First-principles data

We ran r2SCAN+rVV10 on C12H12Cl3FN4O3S (P1) and found that its volume is 11.1 Å³/atom.

We ran r²SCAN on LiBa2Si3 (Fddd) and found that its volume is 27.0 Å³/atom.

When HfFe4Ir (F-43m) is calculated with r²SCAN, the volume is 13.5 Å³/atom.

We ran r2SCAN+U+rVV10 on KCuBr2F (P21/m) and found that its volume is 22.8 Å³/atom.

We ran r2SCAN+rVV10 on Rb3AcBi2S6 (C2/m) and found that its volume is 29.7 Å³/atom.

When CrNi12Pt3 (P4/mmm) is calculated with r²SCAN, the volume is 11.7 Å³/atom.

We ran r²SCAN on Hf2SnC (R3m) and found that its volume is 17.4 Å³/atom.

When Ce2SbO2 (I4/mmm) is calculated with r²SCAN, the volume is 20.8 Å³/atom. As measured, it has a volume of 22.05 Å³/atom (diffraction).

When YPd5P (P4/mmm) is calculated with r²SCAN, the volume is 16.2 Å³/atom.

When K2O2 (Cmce) is calculated with r²SCAN, the volume is 18.8 Å³/atom. In the lab, it shows a volume of 19.10 Å³/atom (diffraction).

We ran r2SCAN+U on CrTiAsO6 (P-31c) and found that its volume is 9.8 Å³/atom.

When SrCu9Si2 (I4_1/amd) is calculated with r²SCAN, the volume is 13.7 Å³/atom.

When Rb3VO3S (R3c) is calculated with r2SCAN+rVV10, the volume is 23.7 Å³/atom.

We ran r²SCAN on HfFe6Ge6-type LuV6Sn6 and found that its volume is 18.2 Å³/atom.

We ran r²SCAN on Ni5RhSe8 (F-43m) and found that its volume is 17.9 Å³/atom.

When Ti3GeC (Pnma) is calculated with r²SCAN, the volume is 13.8 Å³/atom.

When Ta8Nb21 (I4/m) is calculated with r²SCAN, the volume is 18.0 Å³/atom.

When Ca3PdIn3Sn2 (P-62m) is calculated with r²SCAN, the volume is 25.3 Å³/atom.

When LaNi2GaSn (P4/nmm) is calculated with r²SCAN, the volume is 18.9 Å³/atom.

We ran r²SCAN on Li4SrAs2 (R-3m) and found that its volume is 19.2 Å³/atom.

We ran r²SCAN on PtCu12Au3 (P4/mmm) and found that its volume is 12.9 Å³/atom.

We ran r²SCAN on Pt2RhIn (I4/mmm) and found that its volume is 16.0 Å³/atom.

We ran r²SCAN on Y4InSnN (Cmcm) and found that its volume is 25.3 Å³/atom.

We ran r2SCAN+rVV10 on Cu2Cd3Cl8 (C2/m) and found that its volume is 22.6 Å³/atom.